DFT results

antifluorite Li2O, phosphorus atom occupying a lithium lattice site, 1 out of 32 by HSE06 hybrid DFT → calculated largest energy gap near the Fermi level 2.821 eV, calculated energy separation between the highest filled and lowest empty states 2.821 eV; vs observed: undoped Li2O (Fm-3m): band gap 8.0 eV
TaPdTe2 (P21/c) by r²SCAN+D3(BJ) → N(E) within ~0.4 eV of EF 0.381 states/eV per atom
tantalum tungsten molybdenum phosphide TaW2MoP4 (P3m1), hafnium atom occupying a tungsten lattice site (site 1 of 2), 1 out of 8 by r2SCAN meta-GGA → N(E) within ~0.4 eV of EF 0.373 states/eV per atom
scandium copper sulfide Sc5CuS8 (F-43m), neutral copper antisite on the sulfur site (next to 1 Cu and 3 Sc), supercell size: 28 atoms, reference: pure elements by HSE06 hybrid DFT (remark: doubtful: it includes the strain energy of another functional's geometry) → defect formation energy 4.70 eV